Simulation summary

Calculations on the (010) surface of InCsTe3 (P21/c, #14) (film 13.3 angstroms in thickness) with LDA yield an E_vac − E_CBM of 3.28 eV.
Calculations on Al3SbAs2 (Cmc21, #36) with r²SCAN yield a direction-averaged hole mass m_h (harmonic mean) of 0.302 m_e.
Calculations on an atomically thin sheet of ZrHf2S6 (C2/m, #12) (layer number N = 1) with MACE-MPA-0+D3(BJ) (machine-learned potential) yield a cleavage energy E_cl of 0.41 J/m².
With r2SCAN+D3(BJ), we obtain for an atomically thin sheet of Au2SO4 (Fddd, #70) (2-layer stack) a mean nearest-neighbor separation of 1.648 Å, a thickness between the outermost atoms of 5.811 Å and an average spacing between neighboring layers of 4.026 Å.
With PBEsol, we obtain for the (100) surface of TiO2-II (film 11.3 angstroms in thickness) an E_vac − E_CBM of 5.28 eV. In experiments on TiO2 (rutile, P42/mnm), the electron affinity is 3.9 eV (approximate).
With LDA, we obtain for Ta3Hf2 (C2/m, #12) an a of 13.82 Å, a b lattice parameter of 4.624 Å, a c-axis lattice parameter of 2.902 Å, a calculated density of 16.16 g/cc, a mean nearest-neighbor separation of 2.810 Å and a lattice angle β of the conventional cell of 94.14 deg.
Calculations on the (100) surface of RuWN (P4/nmm, #129) (film 7.0 angstroms in thickness) with r²SCAN yield a theoretical band gap of 0.00 eV.
Calculations on Zn2PBr (P3m1, #156) with PET-MAD-S 1.6+D3(BJ) (machine-learned potential) (remark: without LO-TO splitting) yield a highest optical phonon frequency at Γ of 372 cm-1.
Calculations on the (001) surface of Zn2Cu3 (Immm, #71) (film 20.0 angstroms in thickness) with PBE yield a mean nearest-neighbor separation of 2.577 Å, a slab thickness between the outermost nuclei of 18.43 Å and a shortest interatomic contact of 2.509 Å.
With PBE, we obtain for the point defect C(i)⁰ in PtBe12 (I4/mmm, #139) (supercell of 52 atoms) a DOS within ~0.4 eV of E_F of 0.168 states/eV per atom.
Calculations on BaK (Pm-3m, #221) with PBEsol yield a calculated density of 2.251 g/cc and an average distance between Ba and its 8 nearest neighbours of 4.389 Å.
Calculations on SnRbCsI2Br4 (I-4m2, #119) with revTPSS yield a cell volume per atom of 40.1 Å^3/atom.
With r²SCAN, we obtain for the (001) surface of ZrO2 (Pnma) (19.4 Å film) a specific surface energy of 0.86 J/m². When ZrO2 (monoclinic, P21/c) is measured, the mean surface energy is 2.9 J/m² (surface enthalpy, hydrated surface, averaged over facets, calorimetry on nanoparticles).
Calculations on the point defect V(Si)⁰ (site 1 of 7) in CGe4Si7 (Cm, #8) (supercell of 36 atoms) with r²SCAN yield a DOS within ~0.4 eV of E_F of 0.165 states/eV per atom.
Calculations on the (010) surface of TaScO4 (C2/c, #15) (film 5.4 angstroms in thickness) with PBE yield an E_vac − E_CBM of 2.73 eV.
With PBEsol+D3(BJ), we obtain for the (010) surface of Si2CGe (Cm, #8) (film 3.4 angstroms in thickness) a theoretical smallest valence-to-conduction band gap at the same k-point of 1.017 eV.
With PBEsol, we obtain for the point defect Sn(Pb)⁰ in SnPbTe2 (P-1, #2) (relative to the pure elements, supercell of 32 atoms) (remark: doubtful: it includes the strain energy of another functional's geometry) a ΔE_f of 0.23 eV.
With PBE, we obtain for Bi substituting for Sn in rock-salt SnP (Fm-3m) (1 in 16) a DOS within ~0.4 eV of E_F of 0.332 states/eV per atom.
Calculations on the (11-20) surface of In2PAs (R3m, #160) (film 6.3 angstroms in thickness) with r²SCAN yield a specific surface energy of 0.67 J/m².
With PBE+D3, we obtain for an atomically thin sheet of rhombohedral Bi2Se3 (R-3m, #166) (3-layer stack) an ionization energy of 5.49 eV.
Calculations on the (100) surface of Al3Cu4 (C2/m, #12) (film 8.4 angstroms in thickness) with PW91 yield an electron work function of 4.25 eV.
Calculations on the (11-20) surface of CuPt-ordered AlInP2 (R3m, #160) (film 6.1 angstroms in thickness) with PBEsol+D3(BJ) yield a specific surface energy of 1.12 J/m².
With PBEsol, we obtain for RuNbO4 (Cmmm) a DOS within ~0.4 eV of E_F of 0.653 states/eV per atom.
Calculations on RbAlO2 (Fd-3m) with PBEsol yield an a of 8.044 Å, a calculated density of 3.687 g/cc, a mean nearest-neighbor separation of 2.140 Å and an average distance between Al and its 4 nearest neighbours of 1.742 Å. When it is measured, a = 7.91 Å (diffraction).